Computed values

crystal  space group  system  theory  remark  result  experiment
ordered Mg$_{0.5}$Zn$_{0.5}$S$_{0.5}$Se$_{0.5}$  No. 156  -1.5% biaxial strain in the (0001) plane  PBE  -  volume 22.9 Å³/atom  -
NbWO$_5$ (niobium tungsten oxide)  No. 107  at 6 GPa  r2SCAN  -  density of states within about 0.2 eV of the Fermi level 0.258 states/eV per atom  -
ordered PbSn$_4$Se$_{2.5}$Te$_{2.5}$  No. 8  -0.8% biaxial strain in the (001) plane  r2SCAN  -  energy relative to the unstrained cell 0.677 meV/atom; mean in-plane stress, positive in tension -0.428 GPa  -
intermetallic YAu$_2$Tl  No. 225  -  LDA  -  density of states within about 0.2 eV of the Fermi level 0.455 states/eV per atom; mean Fermi velocity 8.408 10⁵ m/s  -
ReSSe  No. 187  -  PBE+D3(BJ)  -  formation energy -0.23 eV/atom  -
BaSnS2  R-3m  on the lattice of PbSnS2  PBEsol  -  bulk modulus 88 GPa  -
PbRu$_2$SnO$_6$ (lead ruthenium tin oxide)  No. 123  -  rVV10  doubtful  density of states at the Fermi level 0.419 states/eV per atom; largest spin moment on one atom 1.196 μB  -
intermetallic GaCu$_2$  No. 139  -  PBEsol  -  formation energy -0.09 eV/atom  -
Nb$_2$GaC MAX phase  -  -  rVV10  -  volume 14.8 Å³/atom  -
WO$_3$ (tungsten oxide)  No. 113  +2.4% biaxial strain in the (001) plane, other dimensions held  PBE  doubtful  electron effective mass 0.48 m_e  unstrained WO3 (P21/c): electron mass = 0.9 m_e (298 K, approximate value)
CuInS$_2$ (copper indium sulfide)  No. 156  -  PET-MAD-S 1.6+D3(BJ) (machine-learned potential)  -  formation energy -0.61 eV/atom  CuInS2 (I-42d): formation enthalpy = -222 kJ/mol (give or take 0.034, from 902 to 1,110 K, by Knudsen-cell mass spectrometry)
YLiS$_2$O$_8$  No. 38  at 10 GPa  PET-MAD-S 1.6 (machine-learned potential)  -  volume 10.6 Å³/atom  -
rhombohedral BaTiO3  R3m  +2.4% biaxial strain in the (0001) plane, other dimensions held  vdW-DF-cx  -  hole mass (harmonic mean over directions) 1.364 m_e; energy relative to the unstrained cell 15.26 meV/atom; mean in-plane stress, positive in tension 7.371 GPa  -
InAl2As3  P3m1  -1% biaxial strain in the (0001) plane  PBEsol  -  energy relative to the unstrained cell 2.320 meV/atom; mean in-plane stress, positive in tension -1.458 GPa  -
ordered Hf$_{0.5}$Zr$_{0.5}$PdAl  No. 189  -  PET-OMat-S (machine-learned potential)  without LO-TO splitting  highest zone-center phonon 308 cm-1  -
MgAg$_4$Sb$_2$ (magnesium silver antimonide)  No. 166  -  vdW-DF-C09  -  density of states within about 0.2 eV of the Fermi level 0.209 states/eV per atom  -
InGaAs2  P3m1  -  LDA  without LO-TO splitting  highest zone-center phonon 252 cm-1  -
ordered Hf$_{0.5}$Zr$_{0.5}$SSe  -  atomically thin sheet, -2% biaxial strain in its plane  PBE  -  electron affinity 5.32 eV  -
MgSnO$_2$ (magnesium tin oxide)  No. 107  -  LDA  -  volume 16.5 Å³/atom  -
MgTl$_2$C$_2$ (magnesium thallium carbide)  No. 164  -  rev-vdW-DF2  -  formation energy 1.24 eV/atom  -
VTiTaC$_3$ (vanadium titanium tantalum carbide)  No. 107  -1.6% biaxial strain in the (001) plane  PBEsol  -  volume 9.7 Å³/atom  -
LiLaTi$_2$O$_6$ (lithium lanthanum titanium oxide)  No. 25  -  LDA  doubtful  hole mass (harmonic mean over directions) 1.523 m_e  -
ZrNF  F-43m  -1% uniaxial strain along [001]  PBEsol  -  volume 11.3 Å³/atom  -
ordered CsCl$_{0.6}$Br$_{0.4}$  No. 65  +1% uniaxial strain along [010]  PBEsol  -  theoretical smallest direct gap 4.656 eV  -